Computed values

compound  symmetry  theory  cell volume per atom [Å³ per atom]  measured
Rb2VCl4  I4/mmm, no. 139  r2SCAN+U  28.9  -
Hg3FeF6  R-3, no. 148  r2SCAN+U  18.6  -
C2N4S2  C2/m, no. 12  r2SCAN+D4  15.9  -
LiAlO2  R-3m, no. 166  DFT (r2SCAN)  8.1  LiAlO2 (P41212): volume = 10.43 Å³/atom (345 K, diffraction)
LaCuS2  P2_1/c, no. 14  DFT (PBE)  20.9  volume = 20.86 Å³/atom (diffraction)
CsLa2Br4Cl  I4/mcm, no. 140  HSE06+D3  30.8  -
LiRhSi  P6_3/mmc, no. 194  DFT (r2SCAN)  12.8  -
half-Heusler YAuSn  -  DFT (PBE)  25.5  YAuSn (P63mc): volume = 22.87 Å³/atom (diffraction)
BaAu  Fm-3m, no. 225  DFT (r2SCAN)  36.8  BaAu (Pnma): volume = 32.83 Å³/atom (diffraction)
FeOsO4  Cmmm, no. 65  DFT (r2SCAN)  10.6  -
CrB-type LaGa  -  DFT (r2SCAN)  28.0  -
Ti5SiAs2  Cmcm  DFT (r2SCAN)  15.6  -